DFT results

CdZnTe2 (space group P3m1, No. 156) by DFT-PBEsol => calculated E_g^dir 0.749 eV
NaFeO2 (space group C2/m, No. 12), (001)-plane biaxial strain: +2%, cell clamped out of plane by CHGNet 0.3.0+D3(BJ) (machine-learned potential) (remark: doubtful) => E(ε) − E(0) 5.748 meV atom⁻¹, mean in-plane normal stress in the tension-positive convention 4.358 GPa
Bi2ScFeO6 (space group Cm, No. 8) by WC => maximum local spin moment 3.825 μ_B
Sm2NiAl6Ge4 (space group R-3m, No. 166) by DFT-PBE => volume 20.0 A^3/atom
Be2BiI (space group P3m1, No. 156) by DFT (LDA) => bulk elastic modulus 29 GPa
Sb2S3, free-standing 2D crystal, uniaxial Δa/a_0 = +1.6%, with a the shortest lattice vector by DFT-PBE => mean nearest-neighbour (NN) spacing 2.716 Å, out-of-plane distance between the outermost atoms 6.476 Å, distance from sulfur to the closest atom in its first coordination shell 2.668 Å, distance from S to its farthest first-shell neighbor 2.914 Å, in-plane transverse strain -0.444 %
InGaS2 (space group R3m, No. 160), in the unit cell of InGaSe2 by PBE+D3(BJ) (remark: without LO-TO splitting) => highest phonon wavenumber at q = 0 (without LO–TO splitting) 289 cm⁻¹
NbMoS4, free-standing 2D crystal by DFT-PBEsol => a-axis lattice constant 3.233 Å, b-axis length 5.609 Å, mean nearest-neighbour (NN) spacing 2.409 Å, out-of-plane distance between the outermost atoms 3.113 Å
cubic BaTiO3 (space group Pm-3m), -1.2% biaxial strain in the (111) plane by PBE+U => E(ε) − E(0) 4.640 meV atom⁻¹, mean in-plane normal stress in the tension-positive convention -4.492 GPa
Na3V4O8 (space group Pmmn, No. 59) by PBE+U => volume 11.8 A^3/atom
HfVPtTe6 (space group P3m1, No. 156), under biaxial strain of +1.5% in the (0001) plane by PBE+D3(BJ) => a-axis lattice constant 3.961 Å, c-axis length 17.54 Å, density ρ 8.292 g cm⁻³, mean nearest-neighbour (NN) spacing 2.767 Å, distance from platinum to the closest atom in its first coordination shell 2.675 Å, distance from Pt to its farthest first-shell neighbor 2.683 Å
tetragonal BiOCl (space group P4/nmm), +3% uniaxial strain along [110] by PBE+D3(BJ) => mean transverse normal strain -1.024 %
tetragonal TaNi3 by PET-OMAD-S (machine-learned potential) => volume 11.9 A^3/atom; vs experiment: volume 12.26 Å³/atom (diffraction)
GeBiSbTe4, sheet, +3% uniaxial strain along a shortest lattice vector by DFT-PBE => E(ε) − E(0) 4.796 meV atom⁻¹, uniaxial stress (tension positive) 2.267 N/m
AsRuO3 (space group R3m, No. 160), under biaxial strain of -1.6% in the (0001) plane by DFT (LDA) => perpendicular strain ε_⊥ along the (0001) normal 2.679 %
Mg2CdZn5Se8 (space group R3m, No. 160), under biaxial strain of -3% in the (0001) plane by CHGNet 0.3.0 (machine-learned potential) => E(ε) − E(0) 9.148 meV atom⁻¹, mean in-plane normal stress in the tension-positive convention -2.036 GPa